First-principles data

According to r²SCAN, the point defect W_Mo (next to 8 Mo and 4 Ru) in CoMo₅Ru₈ in Cm (1 in 15) has a length of lattice vector a of 22.65 Å, a b-axis lattice constant of 2.721 Å, a lattice constant c of 6.398 Å, an average of the 12 shortest interatomic distances from the doping site of 2.761 Å and a relative change in volume per atom of 0.070 %.
According to HSE06, the point defect In_Zr in NNbO₃Zr in P2₁ (1 in 4) has a length of lattice vector a of 5.058 Å, a b-axis lattice constant of 5.098 Å, a lattice constant c of 5.338 Å, an average of the 7 shortest interatomic distances from the doping site of 2.230 Å and a relative change in volume per atom of 1.211 %.
At the r²SCAN level, Nb substituting for Ta in TaW7 in P-4m2 (1 in 4) shows a length of lattice vector a of 5.079 Å, a lattice constant c of 5.075 Å, an average of the 14 shortest interatomic distances from the doping site of 2.951 Å and a relative change in volume per atom of 0.003 %.
According to PBEsol, Fe₃S₄Tl₂ in Ibam has a length of lattice vector a of 5.091 Å, a b-axis lattice constant of 10.37 Å and a lattice constant c of 12.52 Å. Experiment gives it a = 5.397, b = 10.587, c = 13.313 Å (diffraction, on the paper's own axes).
According to PBEsol, Cu substituting for Co (next to 4 Co, 6 Fe and 4 Ni) in Fe3Co3Ni in P1 (1 in 12) has a length of lattice vector a of 2.422 Å, a b-axis lattice constant of 3.948 Å, a lattice constant c of 8.239 Å, an average of the 14 shortest interatomic distances from the doping site of 2.586 Å and a relative change in volume per atom of 0.219 %.
According to r²SCAN, BaSrPt in P3m1 has a length of lattice vector a of 4.483 Å and a lattice constant c of 7.328 Å.
According to r²SCAN, the point defect Mo_V in SeV in Cmcm (1 in 16) has a length of lattice vector a of 3.841 Å, a b-axis lattice constant of 6.360 Å, a lattice constant c of 6.036 Å, an average of the 6 shortest interatomic distances from the doping site of 2.647 Å and a relative change in volume per atom of -0.221 %.
According to r²SCAN, the point defect As_Sn in ordered Sn₀.₁₂₅Ge₀.₇₅Si₀.₁₂₅ in Pm (1 in 4) has a length of lattice vector a of 7.051 Å, a b-axis lattice constant of 4.066 Å, a lattice constant c of 7.027 Å, an average of the 4 shortest interatomic distances from the doping site of 2.495 Å and a relative change in volume per atom of -0.556 %.
At the r²SCAN level, CoRu₃Sc₂ in R3̄m shows a length of lattice vector a of 5.128 Å and a lattice constant c of 12.28 Å.
At the r²SCAN level, RuTi₄ in R3̄m shows a length of lattice vector a of 4.461 Å, a lattice constant c of 13.86 Å, a ρ of 6.099 g/cc, a mean NN distance of 2.599 Å and a shortest interatomic distance of 2.516 Å.
According to r²SCAN, the point defect Zn_Si (site 2 of 2) in Ru₅Si₄Ti in P4/mmm (1 in 16) has a length of lattice vector a of 2.954 Å, a lattice constant c of 14.66 Å, an average of the 8 shortest interatomic distances from the doping site of 2.589 Å and a relative change in volume per atom of 0.277 %.
According to r²SCAN, Al₅GaN₆ in Amm2 has a length of lattice vector a of 4.223 Å, a b-axis lattice constant of 3.297 Å and a lattice constant c of 17.14 Å.
At the r²SCAN+D3(BJ) level, the point defect B_Si in SiTe₂ in C2/c (1 in 12) shows a length of lattice vector a of 11.35 Å, a b-axis lattice constant of 6.791 Å, a lattice constant c of 6.411 Å, an average of the 4 shortest interatomic distances from the doping site of 2.291 Å and a relative change in volume per atom of -2.265 %.
At the r²SCAN level, the point defect As_Ge (9-fold site) in CoGeW in P31m (1 in 9) shows a length of lattice vector a of 6.015 Å, a lattice constant c of 3.828 Å, an average of the 9 shortest interatomic distances from the doping site of 2.455 Å and a relative change in volume per atom of -0.110 %.
According to r²SCAN, Sn substituting for Si (next to 2 Co, 2 Ni and 6 Si) in RuCo2Ni2Si10 in I4/mmm (10% Sn) has a length of lattice vector a of 3.872 Å, a lattice constant c of 27.65 Å, an average of the 10 shortest interatomic distances from the doping site of 2.663 Å and a relative change in volume per atom of 5.480 %.
At the r²SCAN level, the point defect La_W in δ-NW in P6̄m2 (25% La) shows a length of lattice vector a of 3.010 Å, a lattice constant c of 3.018 Å, an average of the 6 shortest interatomic distances from the doping site of 2.447 Å and a relative change in volume per atom of 18.64 %.